BiSeCl (P63mc) by PET-MAD-S 1.6+D3(BJ) (machine-learned potential) -> mean lattice thermal conductivity at 300 K 2.755 W/(m K), lattice thermal conductivity across the c axis at 300 K 3.696 W/(m K), lattice thermal conductivity along the c axis at 300 K 0.874 W/(m K), mean lattice thermal conductivity at 300 K with a single isotope of each element 2.768 W/(m K)
aluminium tantalate (AlTaO₄) (I4₁md) by GGA-PBEsol (remark: doubtful) -> mean lattice thermal conductivity at 300 K 9.569 W/(m K), lattice thermal conductivity across the c axis at 300 K 9.508 W/(m K), mean lattice thermal conductivity at 300 K with a single isotope of each element 9.574 W/(m K); vs measured: AlTaO4 (C2/m): thermal conductivity = 3.9 W/(m K) (polycrystal, 94.5% dense, 298 K, laser flash with DSC heat capacity)